DFT results

Crystal; Symmetry; Case; observed; Theory; Remark; Result
orthorhombic Y2PdGa; Amm2, No. 38; -; -; OFR2; -; formation energy -0.77 eV per atom
monoclinic ordered AlTe0.25S0.75; Cm, No. 8; -; -; HSE06+D3(BJ); -; volume 23.3 Å³ per atom
hexagonal Hf4C2AsTe; P-6m2, No. 187; -; -; SevenNet-l3i5 (machine-learned potential); without LO-TO splitting; highest zone-center phonon 560 cm⁻¹
hexagonal BaAgSn; P63/mmc, No. 194; -; -; rev-vdW-DF2; -; density of states within about 0.2 eV of the Fermi level 1.243 states/eV per atom
rhombohedral PdRuF6; R-3, No. 148; -; -; hybrid DFT (HSE06); -; largest spin moment on one atom 1.720 μB
Ta2MoO8; Cmm2; -; -; DFT-PBEsol; -; hole mass (harmonic mean over directions) 2.398 m_e
cubic titanium monophosphide; Fm-3m, No. 225; on the lattice of AlP; -; DFT-PBEsol; -; "density of states within about 0.2 eV of the Fermi level 0.693 states/eV per atom; mean Fermi velocity 4.903 10⁵ m/s"
GaAlSb2; P3m1; +1% uniaxial strain along [0001]; -; hybrid DFT (HSE06); -; "computed smallest direct gap 0.804 eV; energy relative to the unstrained cell 0.996 meV/atom; uniaxial stress, positive in tension 1.100 GPa"
triclinic ordered KSbS0.5Se1.5; P1, No. 1; -; -; hybrid DFT (HSE06); -; volume 33.4 Å³ per atom
trigonal Mg4HgZnTe6; P3m1, No. 156; on the lattice of Cd4HgZnTe6; -; B3LYP; -; computed band gap 1.53 eV
L12 Ni3Pd; Pm-3m; -; Ni0.75Pd0.25 (alloy, Fm-3m): saturation moment per atom 0.59 μB; hybrid DFT (HSE06); -; magnetic moment 0.73 μB per atom
Zn2Ge2P3Sb; C2; -; -; DFT-PBEsol; doubtful; static dielectric constant 16.6
orthorhombic Ti6Nb3NiPd2; Cmmm, No. 65; +2.25% shear strain between [100] and [001]; -; DFT (r2SCAN); -; lowest optical phonon at the zone centre (negative if imaginary) 81.34 cm⁻¹
delafossite CuAlO2; R-3m; +3% biaxial strain in the (10-10) plane, other dimensions held; -; r2SCAN-L; -; computed band gap 1.68 eV
hexagonal HfTiSi; P-62m, No. 189; -; -; hybrid DFT (HSE06); -; formation energy -0.83 eV per atom
Fr2Rb2CuAg3Te4; Cm; -; -; HSEsol; -; "hole mass (harmonic mean over directions) 0.208 m_e; energy of mixing from FrRbAg2Te2 and FrRbCu2Te2 in the P-3m1 structure 8.202 meV/atom"
orthorhombic CaGaSi; Pmmm, No. 47; -; -; hybrid DFT (HSE06); -; formation energy -0.45 eV per atom
rhombohedral MgSc2O4; R3m, No. 160; -; -; DFT-PBEsol; -; volume 11.7 Å³ per atom
cubic LiVPtZn; F-43m, No. 216; -; -; DFT (r2SCAN); doubtful: the gap is so narrow that the bands may be inverted; electron effective mass 0.40 electron masses
tetragonal ordered In0.5Ga0.5Se; I4/mcm, No. 140; on the lattice of InGaTe2; -; DFT (r2SCAN); -; "mean distance to the nearest neighbour 2.707 Å; mean distance from the Se site to its 2 nearest neighbours 2.478 Å"
rhombohedral KRb2InCl6; R-3, No. 148; on the lattice of Cs2KInCl6; -; DFT (r2SCAN); without LO-TO splitting; highest zone-center phonon 273 cm⁻¹
monoclinic Nb5Hf; C2/m, No. 12; -0.5% uniaxial strain along [100]; -; DFT (r2SCAN); -; lowest optical phonon at the zone centre (negative if imaginary) 89.18 cm⁻¹
SrCa2SnO; P4/mmm; -; -; vdW-DF2; -; highest zone-centre vibration of the computed cell 357.6 cm⁻¹
tetragonal LaTa2Ge2; I4/mmm, No. 139; -; -; DFT-PBEsol; -; phonon-limited resistivity at 300 K 15.3 μΩ cm
rhombohedral KIrSe2; R3m, No. 160; -; -; SCAN; doubtful: it includes the strain energy of another functional's geometry; formation energy -0.72 eV per atom
Ti4PdInC2; P-6m2; -; -; DFT (r2SCAN); -; formation energy -0.80 eV per atom
tetragonal RaTe3; P-421m, No. 113; -; -; mBEEF; -; formation energy -0.99 eV per atom
tetragonal Ga2AlP2Sb; I-4m2, No. 119; -; -; DFT (r2SCAN); -; formation energy -0.43 eV per atom
hexagonal SrCo3Ga2; P6/mmm, No. 191; -; -; vdW-DF; -; "density of states within about 0.4 eV of the Fermi level 1.212 states/eV per atom; spin polarisation near the Fermi level -54.31 %; largest spin moment on one atom 0.724 μB"
monoclinic titanium aluminide; Cm, No. 8; -; TiAl (P4/mmm): band gap 0 eV (metallic, no gap); hybrid DFT (HSE06); -; computed band gap 0.00 eV
tetragonal NbSbP2O10; P4mm, No. 99; +0.8% biaxial strain in the (001) plane; -; DFT-PBEsol; -; "energy relative to the unstrained cell 1.737 meV/atom; mean in-plane stress, positive in tension 2.940 GPa"
Ag2SnTe3; Cmc21; -; -; hybrid DFT (HSE06); -; computed smallest direct gap 0.622 eV